We ran r2SCAN on the (100) surface of HfNi7As2 (I4/mmm) (5.6 Å film) and found that its work function is 4.4 eV.

We ran HSE06 on the Ag3 Al6 Zn1 (10-10) surface (P-3m1, no. 164) (10.2 Å film) (remark: doubtful: it includes the strain energy of another functional's geometry) and found that its surface energy is 0.8 J/m².

We ran r2SCAN on a slab cut parallel to the (110) plane of Al5 Cu2 Ni2 Ru1 (about 8 Å thick (on the ordered crystal's own axes), with In for the outermost Al) and found that its work function is 4.2 eV.

When a slab cut parallel to the (100) plane of Co1 Ni2 Ta1 (about 7 Å thick, with Fe for the outermost Co) is calculated with HSE06, the calculated band-gap energy is 0.0 eV.

We ran MACE-MPA-0 (machine-learned potential) on Co5 Cu1 Ti6 (Immm, no. 71) and found that its G_Hill is 36.06 GPa, its VRH-averaged elastic modulus E is 100.4 GPa, its νH is 0.393, its isotropic aggregate VP is 5.540 km/s, its polycrystalline transverse sound velocity is 2.328 km/s and its θD from the mean sound velocity is 329.8 K.

We ran LDA on the Ca6 Sn1 Zn5 (0 0 1) surface (Immm, no. 71) (7.7 Å film) and found that its N(E) within ~0.2 eV of EF is 0.729 states/eV per atom.

When the Co2 Fe3 Ni1 (11-20) surface (P3m1, no. 156) (4.9 Å film) is calculated with HISS (remark: not the ground state), the calculated band-gap energy is 0.0 eV.

We ran PBEsol on B2 La1 Mn1 Ti1 (F222, no. 22) and found that its volume per atom is 15 Å³ per atom.

We ran HSE06 on the K2 O4 Os1 Rb1 (1 0 0) surface (I-4m2, no. 119) (12.7 Å film) and found that its maximum spin magnetic moment on a single atom is 0.419 μB.

We ran PBEsol on a neutral Fe_Ta center in Fe1 Ta1 (Pm-3m, no. 221) (32-atom cell) and found that its N(E) within ~0.4 eV of EF is 0.823 states/eV per atom, its spin polarisation of the electronic states near the Fermi level is 47.60 %, its total magnetization of the cell is 17.13 μB and its maximum spin magnetic moment on a single atom is 2.781 μB.

When the Ag1 Ga2 La8 (0 1 0) surface (C2/m, no. 12) (7.7 Å film) is calculated with HSE06, the calculated band-gap energy is 0.0 eV.

When the Al2 Ti1 (0 1 0) surface (Pmmn, no. 59) (3.7 Å film) is calculated with PBEsol, the N(E) within ~0.2 eV of EF is 1.230 states/eV per atom.

We ran rev-vdW-DF2 on H6 Mn1 Na1 Rb2 (P-3m1, no. 164) and found that its total magnetic moment per atom is 0.2 μB/atom.

When a neutral Va_Zn center (3-fold site) in Mg1 O6 W1 Zn2 (R3, no. 146) (40-atom cell) is calculated with PBEsol, the calculated widest gap in the density of states around EF is 2.610 eV and the calculated energy gap between occupied and unoccupied states is 0.130 eV.

When Pd3 V1 (Pm-3m, no. 221) is calculated with HSE06 (remark: not the ground state), the N(E) within ~0.4 eV of EF is 0.778 states/eV per atom, the spin polarisation of the electronic states near the Fermi level is 32.55 % and the maximum spin magnetic moment on a single atom is 2.197 μB.

We ran HSE06+D3(BJ) on a S_Se center (site 2 of 5) in Ga1 In7 Se5 Te3 (P3m1, no. 156) (1 in 15) and found that its calculated widest gap in the density of states around EF is 0.699 eV and its calculated energy gap between occupied and unoccupied states is 0.699 eV.

When a 2D sheet of Bi2 F8 Ni1 (C2/m, no. 12) (2 layers) is calculated with rVV10 (remark: not the ground state), the total magnetic moment per atom is 0.2 μB/atom.

When ZrFeRhGa (F-43m) is calculated with WC, the N(E) within ~0.4 eV of EF is 0.372 states/eV per atom.

When YScAlIn3Te6 (C2) is calculated with optB86b-vdW, the N(E) within ~0.4 eV of EF is 0.220 states/eV per atom.

When the Ge1 Si1 Ti1 Zr1 (0 1 0) surface (Pm, no. 6) (9.2 Å film) is calculated with HSE06, the N(E) within ~0.2 eV of EF is 0.206 states/eV per atom.

When Se8 Ta1 Zr3 (C2/m, no. 12) is calculated with r2SCAN+D3(BJ), the formation enthalpy is -1.4 eV atom⁻¹.

We ran SOGGA on La1 N2 O1 Ta1 (Fmm2, no. 42) and found that its calculated widest gap in the density of states around EF is 0.801 eV and its calculated energy gap between occupied and unoccupied states is 0.801 eV. As measured, La1 N2 O1 Ta1 (monoclinic perovskite, C2/m) has a band gap of 1.95 eV (powder, UV-vis diffuse reflectance).

When the Hg3 Se2 Te2 Zn1 (11-20) surface (R3m, no. 160) (4.4 Å film) is calculated with PBEsol, the electron affinity (EA) is 3.8 eV.

We ran v2-sregTM on an Au_Cr center in Cu3Au-type CrPt3 (12.5% Au) and found that its N(E) within ~0.4 eV of EF is 1.042 states/eV per atom, its spin polarisation of the electronic states near the Fermi level is 47.38 %, its total magnetization of the cell is 18.63 μB and its maximum spin magnetic moment on a single atom is 2.851 μB.

When the Ca1 Ni2 P4 (0 1 0) surface (Fddd, no. 70) (11.5 Å film) is calculated with optPBE-vdW, the work function is 4.1 eV.

We ran PBEsol on the Ag2 F5 Zn1 (0 0 1) surface (Cmcm, no. 63) (15.9 Å film) and found that its work function is 6.8 eV.

We ran MS-PBEl on an As_Ir center in Al3 Ir1 (P6_3/mmc, no. 194) (12.5% As) and found that its N(E) within ~0.4 eV of EF is 0.248 states/eV per atom.

When the Ba1 La1 Pd2 Sb2 (11-20) surface (P-3m1, no. 164) (4.6 Å film) is calculated with r2SCAN+SOC, the N(E) within ~0.2 eV of EF is 1.177 states/eV per atom.

We ran r2SCAN on a neutral H_i center in Sc8 Ta1 (I4/mmm, no. 139) (27-atom cell, Ta-rich) and found that its formation energy E_f is -0.8 eV.

When the (100) surface of LaIrRhSnP (P4/nmm) (6.2 Å film) is calculated with HSE12, the work function is 4.0 eV.

We ran r2SCAN on a Sn_Sb center (next to 4 Al) in Al3 As3 In2 Sb2 (Imm2, no. 44) (1 in 10) and found that its ΔE_sub is 1.5 eV.

When the Cr1 Mo1 Nb1 Ta1 (1 1 0) surface (F-43m, no. 216) (4.4 Å film) is calculated with r2SCAN, the calculated band-gap energy is 0.0 eV.